Crystal & Space group & Theory & Remark & Result & expt. \\
\hline
Lu$_{2}$O$_{3}$ & Ia$\bar{3}$ & r2SCANh & - & cell parameter a 10.355 angstrom & a = 10.37 Å (cubic) \\
Hg3Se2Br2 & C2/m & B3LYP & it relaxed far from the starting structure & cell parameter a 20.092 angstrom; length of lattice vector b 9.852 angstrom; c-axis length 9.755 angstrom; ∠(a, c) 90.54 degrees & a = 17.529, b = 9.408, c = 9.775 Å (on the paper's own axes) \\